Computed values

Within PBE, Na3As-type lithium phosphide is found to have a computed electronic band gap of 0.73 eV.
BeZn2S3 in P3m1 was studied in GW (G0W0@PBE), where its computed electronic band gap equals 4.10 eV.
Within LDA, cubic In2RuLi in Fm-3m, no. 225 is found to have a computed electronic band gap of 0.00 eV.
stishovite (silica) was studied in GW (G0W0@PBE), where its computed electronic band gap equals 8.37 eV. Experimentally, it has an optical gap of 8.75 eV (single crystal, 290 K, optical absorption threshold).
Within GW (G0W0@PBEsol), zinc-blende ZnSe in F-43m (at 1.5 GPa) is found to have a computed electronic band gap of 2.44 eV. Measurements on ZnSe (F-43m) at ambient pressure find a band gap of 2.82 eV.
Within GW (G0W0@PBEsol), tetragonal Al2AsSb in P-4m2, no. 115 (at 3 GPa) is found to have a computed electronic band gap of 1.25 eV.
Within HSE06, fluorite calcium fluoride (-1.5% biaxial strain in the (001) plane) is found to have a computed electronic band gap of 9.55 eV. In the lab, unstrained CaF2 (Fm-3m) shows a band gap of 11.92 eV.
cubic gallium arsenide (at 6 GPa) was studied in PBE, where its computed electronic band gap equals 0.76 eV. Measurements on GaAs (F-43m) at ambient pressure find a band gap of 1.43 eV (bulk).
AlB2-type yttrium diboride (at 3 GPa) was studied in PBE, where its computed electronic band gap equals 0.00 eV. As measured, YB2 (P6/mmm) at ambient pressure has a band gap of 0 eV (metallic, no gap).
cubic lithium iodide in Fm-3m, no. 225 was studied in SCAN, where its computed electronic band gap equals 5.01 eV. Experimentally, LiI (Fm-3m) has an optical gap of 5.94 eV (lowest exciton peak).
Ga2PAs in P-4m2 was studied in PBEsol, where its computed electronic band gap equals 1.06 eV. When Ga2PAs (alloy, F-43m) is measured, the band gap is 2.0 eV (300 K).
Within PBE+SOC, tetragonal platinum(II) sulfide in P4_2/mmc, no. 131 (at 8 GPa) is found to have a computed electronic band gap of 0.41 eV. Measurements on PtS (tetragonal, B17, P42/mmc) find a band gap of 0.64 eV (polycrystal, thermal gap, p-type).
tetragonal rutile tin dioxide was studied in HSE06, where its computed electronic band gap equals 2.63 eV. As measured, it has a band gap of 3.6 eV (tetragonal).
rhombohedral AlInCdO4 in R3m, no. 160 was studied in r²SCAN, where its computed electronic band gap equals 1.56 eV.
cubic LiNa7Se4 in P-43m, no. 215 was studied in HSE06@PBE, where its computed electronic band gap equals 3.03 eV.
zinc-blende aluminum arsenide (+1% uniaxial strain along [001]) was studied in GW (G0W0@PBE), where its computed electronic band gap equals 1.98 eV. Measurements on unstrained AlAs (F-43m) find a band gap of 2.16 eV (298 K).
Within GW (G0W0@PBE), c-boron nitride (+2% biaxial strain in the (110) plane) is found to have a computed electronic band gap of 5.83 eV. In experiments on unstrained BN (cubic, F-43m), the band gap is 6.0 eV.
La2Se3 in P-3m1 was studied in WC, where its computed electronic band gap equals 1.69 eV. Experimentally, La2Se3 (I-43d) has a band gap of 2.3 eV.
Within GW (G0W0@PBEsol), zinc-blende gallium phosphide in F-43m, no. 216 (+1% biaxial strain in the (001) plane, other dimensions held) is found to have a computed electronic band gap of 1.98 eV. As measured, unstrained GaP (F-43m) has a band gap of 2.26 eV (approximate).
2H-tin disulfide was studied in r²SCAN+D3(BJ), where its computed electronic band gap equals 1.77 eV. Measurements on it find a band gap of 2.2 eV (CdI2 type, berndtite).
Within HSE06@PBE, cubic strontium fluoride in Fm-3m, no. 225 (-3.6% biaxial strain in the (001) plane) is found to have a computed electronic band gap of 9.15 eV.
LiBaBi in P63/mmc was studied in MS2, where its computed electronic band gap equals 0.57 eV.
Within HSE06@PBE, CdCN2 in R-3m (at 5 GPa) is found to have a computed electronic band gap of 3.55 eV.
tetragonal HgCdS2 in P-4m2, no. 115 was studied in LAK, where its computed electronic band gap equals 0.77 eV.